DFT results

compound  space group  case  functional  remark  result  observed
rutile GeO₂  -  P interstitial migration, +5 charge state  hybrid DFT (HSE06)  r2SCAN's barrier changed by +0.40 eV from the smaller supercell to the larger, so it may not be converged in the cell's size  migration barrier along [0 0 1] 1.67 eV  -
SrBi2O6  P63/mcm  -  DFT (r2SCAN)  -  energy above the ground-state hull 31 meV per atom; atomization energy per atom 4.08 eV per atom; density 6.85 g cm⁻³; formation energy per atom including spin-orbit coupling -1.382 eV per atom  -
silver cadmium indium selenide AgCd₂InSe₄  I-42m, #121  N replacing Se (N_Se)  r²SCAN+rVV10 with HSE06 band edges  further charges may be stable  ε(0/-) − Ev 0.30 eV; Ec − ε(0/-) 0.90 eV  -
As₂S₂.₆₂₅O₀.₃₇₅  P2₁/c, #14  disordered solid solution  r²SCAN+rVV10  -  cell volume per atom 24.8 Å3/atom  -
Ag₂SeSnTe₂  Cmc2₁, #36  Sn monovacancy (V_Sn), growth conditions giving the lowest defect formation energy  r²SCAN+rVV10 with HSE06 band edges  -  formation energy at the VBM for charge state 0 0.96 eV; formation energy at the VBM for charge state -1 1.35 eV; formation energy at the VBM for charge state -2 2.12 eV  -
lutetium tungsten oxide Lu₂WO₆  P2₁2₁2₁, #19  Lu monovacancy (V_Lu), Wyck. 4a, frac. coords. 0.01 0.1 0.47  r²SCAN with HSE06 band edges  further charges may be stable  number of unpaired electrons in the +2 charge state 1; number of unpaired electrons in the +1 charge state 0.00; number of unpaired electrons in the -2 charge state 1; number of unpaired electrons in the -3 charge state 0.00  -
AlO₈Te₂V  P2₁/c, #14  -  r²SCAN+rVV10  -  cell volume per atom 12.7 Å3/atom  volume 13.05 Å³/atom (298 K, diffraction)
zinc manganese aluminum selenide ZnMnAl₄Se₈  P-4, #81  (110)-oriented surface, outermost layer MnAlSe₂ (out of ZnMnAl₂Se₄), subsurface Al₂Se₄, from the bulk band edges  hybrid DFT (HSE06)  -  electron affinity 3.82 eV  -
monoclinic O₂Zr  P2₁/c, #14  complex of Ti replacing Zr and a Zr monovacancy (Ti_Zr–V_Zr)  hybrid DFT (HSE06)  the host may rearrange around Ti_Zr–v_Zr(0); Ti_Zr–v_Zr can rearrange into a lower defect; the host may rearrange around Ti_Zr(+2); the host may rearrange around v_Zr(0); v_Zr can rearrange into a lower defect  binding energy (Fermi level at the host's own trapped hole's level, positive if bound) 0.16 eV  -
HfTaN  P4/nmm  (100) surface, ending in half a plane of HfTaN over HfTaN  DFT (r2SCAN)  -  vacuum work function 3.25 eV  -
α-N₄Si₃  -  B replacing Si (B_Si), multiplicity 6, Wyckoff letter c, fractional position 0.09, 0.83, 0.29  hybrid DFT (HSE06)  further charges may be stable  zero-phonon line (ZPL) for electron capture at q = 0 5.22 eV; relaxation energy for electron capture in charge state 0 0.83 eV; ⟨ħω⟩ (e⁻ capture, initial q = 0) 93 meV; HR factor S, lower limit (e⁻ capture, charge state 0) 9.0; classical electron capture barrier ΔEb (initial charge 0) 5.76 eV; luminescence peak if a centre of charge 0 captures an electron radiatively 4.39 eV  -
zinc oxide ZnO  -  complex of Si replacing Zn and Si replacing Zn (Si_Zn–Si_Zn)  DFT (r2SCAN)  Si_Zn–Si_Zn(+4) may not be converged  lowest energy found at a separation of 4.56 Å relative to the nearest-neighbor pair (charge state +4) -0.87 eV  -